[PBEsol] In4AsP2N in P-42m: volume = 23 Å³/atom
[PET-MAD-S 1.6 (machine-learned potential)] rutile SnO2: volume = 12 Å³/atom [experiment: volume 11.92 Å³/atom (diffraction)]
[PBEsol] tetragonal ordered Zn0.5Cd0.5O in No. 123: volume = 12 Å³/atom
[PBEsol] monoclinic Co1 Ni1 Si2 in No. 4: volume = 11 Å³/atom
[PBE] CuPt-ordered In0.5Al0.5P: volume = 23 Å³/atom
[LDA] hexagonal Ni5 Y1 in No. 191: volume = 13 Å³/atom [experiment: volume 13.58 Å³/atom (diffraction)]
[r²SCAN] IrPtRh4Co6 in P1: volume = 13 Å³/atom
[LDA] triclinic ordered Hf0.5Zr0.5STe0.25Se0.75 in No. 1: volume = 27 Å³/atom
[PBEsol] tetragonal ordered NaZnP0.5Sb0.5 in No. 99: volume = 21 Å³/atom
[PBE] Sr2ZrNbO6 in P4/m: volume = 14 Å³/atom
[r²SCAN] Hf2Ni8As3P in Amm2: volume = 13 Å³/atom
[PBE+D3] tetragonal Ag1 Li1 Sb2 Sn1 in No. 115: volume = 28 Å³/atom
[PBE+D3(BJ)] orthorhombic ordered W0.5Mo0.5S2 in No. 59: volume = 17 Å³/atom
[SevenNet-0 (machine-learned potential)] HfZrZn2 in Cmm2: volume = 19 Å³/atom
[GFN1-xTB (tight binding)] Al4BP5 in Cm: volume = 19 Å³/atom
[PBE] cubic ordered Ta0.25Nb0.75 in No. 225: volume = 18 Å³/atom